Simulation summary

Crystal, Symmetry, Case, Theory, Remark, Result, observed
CoCu2Al3, P4/mmm, -, SCAN, -, calculated Eg 0.0 eV, -
tetragonal KIn2CAs, P4mm, -, r²SCAN, -, theoretical density 4.492 g/cm³; mean nearest-neighbour distance 2.524 Å; a 4.337 Å; c-axis length 6.988 Å; ⟨d⟩ from the As site to its 4 NNs 2.783 Å, -
ZrFe4Al8, I4/mmm, spins alternating (101) planes, LAK, doubtful: it includes the strain energy of another functional's geometry, energy relative to the ferromagnetically initialized state 417.3 meV per Fe atom, -
HfGeO4, I41/a, -, GGA-PBEsol, doubtful, hole eff. mass (directional harmonic avg.) 1.376 m_e, -
monoclinic ordered W0.5Mo0.5Si2, C2/m, -3% biaxial strain in the (001) plane, GGA-PBEsol, -, average volume per atom 13 Å³ per atom, -
1T-HfS2, P-3m1, -1% uniaxial strain along [11-20], HSE06@PBE, -, calculated Eg 1.7 eV, unstrained HfS2 (P-3m1): band gap = 1.9 eV
cubic Sn, Pm-3m, started as Pm-3m, GFN1-xTB (tight binding), -, average volume per atom 24 Å³ per atom, Sn (I41/amd): volume = 27.05 Å³/atom (diffraction)
orthorhombic ordered Sn0.5Ge0.5Se, Pmn21, +1.2% biaxial strain in the (010) plane, rev-vdW-DF2, -, a 4.086 Å; b-axis length 11.26 Å; c-axis length 4.499 Å; theoretical density 5.604 g/cm³; mean nearest-neighbour distance 2.682 Å; smallest first-neighbour distance of selenium 2.579 Å, -
tetragonal GaGeTaO6, P42nm, at 7.5 GPa, GGA-PBE, -, hole eff. mass (directional harmonic avg.) 1.643 m_e, -
rhombohedral ordered Mg0.4Zn0.6O, R-3m, -, DFT-LDA, -, hole eff. mass (directional harmonic avg.) 1.216 m_e, -
rhombohedral ZrSi3C2Ge2, R3m, at 8 GPa, BLYP, -, N(E) within ~0.2 eV of EF 0.354 states/eV per atom, -
orthorhombic ordered MoSe0.5Te1.5, Imm2, -, rev-vdW-DF2, doubtful, electron effective mass 0.56 m_e, -
tetragonal WMoN, I41md, -1% uniaxial strain along [110], GGA-PBEsol, -, N(E) within ~0.2 eV of EF 0.635 states/eV per atom; strain-induced change in total energy 1.616 meV atom⁻¹; applied uniaxial stress (σ > 0 for tension) -4.150 GPa, -
SnSi2, P-3m1, -, GFN1-xTB (tight binding), -, elastic tensor component C44 23.83 GPa, -
orthorhombic InLi3S2, Cmme, -, revPBE+D3(BJ), -, calculated Eg 0.0 eV, -
tetragonal HfO2, -, -, PET-OMat-S+D3(BJ) (machine-learned potential), -, elastic tensor component C44 26.62 GPa; ν_VRH 0.330, HfO2 (phase not stated): Poisson's ratio = 0.2
GeAs2CSe5, P3m1, -, HSE06@PBE, "doubtful: the step to a band edge, which was taken from another method's bands, may not hold here", calculated Eg 0.3 eV, -
orthorhombic CaMgSi, Pnma, "+2.4% uniaxial strain along [001], other dimensions held", HSE, "doubtful: the step to a band edge, which was taken from another method's bands, may not hold here", calculated smallest direct gap 0.440 eV, unstrained CaMgSi (Pnma): band gap = 0.26 eV (photoemission)
CuPt-ordered In2AsSb, R3m, +1.6% biaxial strain in the (11-20) plane, PET-OMat-S (machine-learned potential), -, strain-induced change in total energy 4.249 meV atom⁻¹; mean in-plane normal stress in the tension-positive convention 1.238 GPa, -
hexagonal La2ZrN2S2, P-6m2, -, GGA-PBE, -, hole eff. mass (directional harmonic avg.) 0.262 m_e, -
wurtzite AlAs, P63mc, on the lattice of GaAs, GGA-PBEsol, -, electron effective mass 0.30 m_e, unstrained AlAs (F-43m): electron mass = 0.71 m_e (low temperature)
monoclinic YScSi2O7, C2, +3.6% biaxial strain in the (001) plane, rVV10, -, hole eff. mass (directional harmonic avg.) 2.111 m_e, -
thortveitite (Sc2Si2O7), -, -, HSE, -, calculated smallest direct gap 6.509 eV, -
gamma-Fe, -, -, r²SCAN, not the ground state, total magnetic moment per atom 2.6 μ_B/atom, "Fe (fcc, Fm-3m): saturation moment per atom = 2.5 μB (film, metastable fcc, epitaxial, high-spin, lattice constant 3.65 A)"
tetragonal Sr2RuSnO6, P4/mbm, -, MACE-MPA-0 (machine-learned potential), -, average volume per atom 13 Å³ per atom, -
cubic Lu4PN3, Pm-3m, -, GGA-PBEsol, doubtful, bulk elastic modulus 137 GPa, -
monoclinic ordered PbHgS1.75Se0.25, Cm, -, GGA-PBEsol, -, average volume per atom 29 Å³ per atom, -
rhombohedral ordered Ga0.75Al0.25As, R3m, +2% uniaxial strain along [1-100], HSE, -, calculated Eg 1.4 eV, "Ga0.75Al0.25As (alloy, F-43m): band gap = 1.81 eV (film, 300 K, direct, reflectivity)"
cubic Rb3Bi, Fm-3m, -1.6% uniaxial strain along [110], PET-OMAD-S (machine-learned potential), -, strain-induced change in total energy -0.449 meV atom⁻¹; applied uniaxial stress (σ > 0 for tension) -0.054 GPa, -
TaNbV2N4, Pmm2, "+3% biaxial strain in the (001) plane, other dimensions held", GGA-PBE, -, strain-induced change in total energy 42.52 meV atom⁻¹; mean in-plane normal stress in the tension-positive convention 21.45 GPa, -
trigonal LaY2AlO6, P3m1, -, MACE-MPA-0 (machine-learned potential), -, lowest Γ-point phonon frequency excluding acoustic modes (imaginary reported as negative) -205.4 cm⁻¹, -
VCrCl6, -, two-dimensional crystal, GGA-PBE, -, max. atomic spin moment ms 2.714 Bohr magnetons, -